Simulation summary

Calculations on 3R-MoSSe (R3m) with rVV10 (remark: doubtful: it includes the strain energy of another functional's geometry) yield a ΔE$_{f}$ of -0.77 eV atom⁻¹.

With HSE06@PBE, we obtain for a 2D sheet of Ga2 Se1 Te1 (P$\bar{3}$m1) (number of layers: 1) a theoretical E$_{g}$ (direct) of 1.927 eV. Experimentally, GaTe0.5Se0.5 (alloy, monoclinic, C2/m) has a band gap of 1.8 eV (nanostructure, photoluminescence).

Calculations on a (11$\bar{2}$0)-oriented surface of Al1 Ga1 P2 (P3m1) (3.8 Å thick) with optB88-vdW (remark: doubtful: it includes the strain energy of another functional's geometry) yield a surface energy of 0.84 J m-2.

With DFT (LDA), we obtain for S4 Si1 Ti1 (P$\bar{4}$m2) a cell volume per atom of 20.6 Å^3/atom.

With DFT (PBEsol), we obtain for Au1 Cu2 Sn1 (Cmcm) a lattice parameter a of 5.852 Å, a lattice parameter b of 9.571 Å, a c of 4.409 Å, a mass density of 11.91 g/cm^3, an avg. NN distance r$_{NN}$ of 2.683 Å and a separation of the closest pair of atoms of 2.649 Å.

With HSE06@PBE, we obtain for Ge1 Se6 Sn2 (P$\bar{3}$1m) a theoretical electronic band gap of 0.90 eV.

Calculations on a neutral lithium-on-germanium antisite in B4 Ge1 Li1 (Pmmm) (24-atom supercell) with DFT (PBE) yield a N(E) within ~0.4 eV of E$_{F}$ of 0.251 states/eV per atom.

With PET-OMAD-S (machine-learned potential), we obtain for Ag3 Nb1 S2 Te2 (Cmm2) a Debye temperature from elastic constants of 168.6 K.